crystal, space group, system, theory, D(E) averaged from about 0.2 eV below to about 0.2 eV above EF [states/eV per atom], spin polarisation in the vicinity of the Fermi level [%], maximum local spin moment [μ_B], measured
cubic SrRuO3, "Pm-3m, No. 221", at 2.5 GPa, LDA, 0.915, 6.74, 0.372, "SrRuO3 (Pnma) at ambient pressure: ordered moment 1.4 μB (for Ru, neutron powder diffraction)"
L10 CoPt, "P4/mmm, No. 123", -, LDA (VWN), 1.148, -59.17, 1.799, "ordered moment 1.7 μB (for Co, on a powder)"